Computed values

When SrSnTi2O6 [R3] is calculated with DFT-r2SCAN, the mass density is 4.612 g/cm³, the mean nearest-neighbour distance is 2.009 angstrom, the lattice parameter a is 5.212 angstrom, the c is 18.28 angstrom and the average distance from the Ti site to its 6 nearest neighbors is 1.975 angstrom.

We ran DFT-PBEsol on CaGaAsO [P63mc] and found that its formation energy from the elements is -1.64 eV/atom.

When ScAgTiSe4 [Imma] is calculated with DFT-r2SCAN, the mass density is 5.142 g/cm³, the mean nearest-neighbour distance is 2.591 angstrom, the lattice parameter a is 7.640 angstrom, the cell length b is 7.908 angstrom, the c is 11.04 angstrom and the average distance from the Ti site to its 6 nearest neighbors is 2.587 angstrom.

When ordered CdSn0.5Ge0.5P1.5As0.5 [Pc] is calculated with DFT-HSE06, the theoretical energy band gap is 0.00 eV.

When In2Ga3Al2P7 [R3m] (uniaxial strain ∥ [1-100]: +1.5%) is calculated with MACE-MPA-0 (machine-learned potential), the volume per atom is 22.6 Å3/atom.

We ran PET-OMAD-S (machine-learned potential) on ZnPbSSe [R3m] and found that its lowest optical-branch frequency at the BZ center (negative for an imaginary mode) is 43.34 cm⁻¹.

When BaNbP2 [R-3m] is calculated with DFT-HSE06 (remark: doubtful: it includes the strain energy of another functional's geometry), the formation energy from the elements is -0.88 eV/atom.

We ran HSE06+D3 on C2H6Zn [P21/c] (pressurized to 2 GPa) and found that its lattice parameter a is 3.724 angstrom, its c is 7.067 angstrom, its mass density is 2.082 g/cm³, its mean nearest-neighbour distance is 1.185 angstrom, its distance from carbon to the closest atom in its first coordination shell is 1.090 angstrom and its distance from C to its farthest first-shell neighbor is 1.092 angstrom. Experimentally, C2H6Zn (P21/c) has a = 7.457 Å (single crystal, 150 K, single-crystal X-ray diffraction, on the paper's own axes).

When Ir4Rh5Ni [P4/mmm] (-1.5% uniaxial strain along [001], other dimensions held) is calculated with DFT-PBEsol, the density of electronic states g(E) within roughly 0.2 eV on either side of the Fermi level is 1.197 states/eV per atom, the total energy per atom referenced to zero strain is 4.774 meV per atom and the uniaxial tensile stress (negative in compression) is -7.477 GPa.

When La2Y3ScS9 [P3m1] is calculated with DFT (LDA), the theoretical min. direct gap is 1.351 eV.

When ilmenite-type MgGeO3 [R-3] (+0.5% uniaxial strain along [0001]) is calculated with DFT-r2SCAN, the direction-averaged hole mass mh (harmonic mean) is 1.854 mₑ, the total energy per atom referenced to zero strain is 0.149 meV per atom and the uniaxial tensile stress (negative in compression) is 1.417 GPa.

We ran DFT-r2SCAN on Nb5Pb [Cmmm] (-1% biaxial strain in the (010) plane) and found that its distance from Pb to its farthest first-shell neighbor is 3.463 angstrom and its strain perpendicular to the (010) plane is 0.963 %.